[GGA-PBEsol] TiIr3 (I4/mmm, no. 139): volume = 14.2 Å³ per atom [measured: TiIr3 (Pm-3m): volume = 14.36 Å³/atom (diffraction)]
[GGA-PBEsol] Ca2N (R-3m, no. 166), +0.75% biaxial strain in the (0001) plane: volume = 23.5 Å³ per atom [measured: unstrained Ca2N (R-3m): volume = 24.02 Å³/atom (298 K, diffraction)]
[PET-OMAD-S (machine-learned potential)] CuAlO2 (R-3m, no. 166): volume = 9.2 Å³ per atom [measured: volume = 10.04 Å³/atom (diffraction)]
[r²SCAN] ScYN2 (P4/nmm, no. 129): volume = 13.2 Å³ per atom
[GGA-PBEsol] LaAuGe (P6_3mc, no. 186): volume = 23.0 Å³ per atom [measured: volume = 23.45 Å³/atom (diffraction)]
[DFT-LDA] Li2O (Fm-3m): volume = 7.6 Å³ per atom [measured: volume = 8.19 Å³/atom (diffraction)]
[GGA-PBEsol] NbW (Cmme, no. 67): volume = 16.5 Å³ per atom
[GGA-PBEsol] LaZn5 (P6/mmm, no. 191): volume = 17.4 Å³ per atom [measured: volume = 18.36 Å³/atom (296 K, diffraction)]
[DFT-LDA] Hf2TaC2N (P-3m1, no. 164): volume = 11.2 Å³ per atom
[MEAM (force field)] α-Ca, at 0.5 GPa: volume = 42.3 Å³ per atom [measured: Ca (Fm-3m) at ambient pressure: volume = 43.34 Å³/atom (diffraction)]
[GGA-PBE] zinc-blende BP: volume = 11.8 Å³ per atom [measured: volume = 11.68 Å³/atom (diffraction)]
[SevenNet-0 (machine-learned potential)] 1T-PdTe2: volume = 25.6 Å³ per atom [measured: volume = 23.90 Å³/atom (113 K, diffraction)]
[PET-OMAD-S (machine-learned potential)] antifluorite Li2Se (Fm-3m, no. 225): volume = 17.5 Å³ per atom [measured: volume = 18.05 Å³/atom (diffraction)]
[GGA-PBEsol] Ru3OsSi4 (Im-3m, no. 229): volume = 12.4 Å³ per atom
[SCAN] wurtzite CdS (P6_3mc, no. 186): volume = 25.2 Å³ per atom [measured: volume = 25.12 Å³/atom (diffraction)]
[GGA-PBEsol] bcc Ta: volume = 17.7 Å³ per atom [measured: volume = 18.01 Å³/atom (diffraction)]
[PET-OMAD-S+D3(BJ) (machine-learned potential)] BaMg2Sb2 (P-3m1, no. 164), -1.6% biaxial strain in the (0001) plane: volume = 29.5 Å³ per atom [measured: unstrained BaMg2Sb2 (P-3m1): volume = 31.92 Å³/atom (diffraction)]
[rVV10] MoW7 (Im-3m): volume = 16.3 Å³ per atom
[MACE-MPA-0 (machine-learned potential)] RhNiTi2 (P4/mmm, no. 123): volume = 14.3 Å³ per atom
[PET-OMAD-S (machine-learned potential)] Sn3PbTe4 (Pm-3m): volume = 31.7 Å³ per atom
[RPBE] rock-salt LaS (Fm-3m): volume = 26.3 Å³ per atom [measured: volume = 25.08 Å³/atom (diffraction)]
[PET-OMat-S+D3(BJ) (machine-learned potential)] Al2AsP (P-4m2): volume = 21.5 Å³ per atom
[GGA-PBEsol] β-NaN3, started as R3m: volume = 14.6 Å³ per atom
[PBEsol+D3(BJ)] BaCa2Sb2 (P-3m1, no. 164): volume = 35.9 Å³ per atom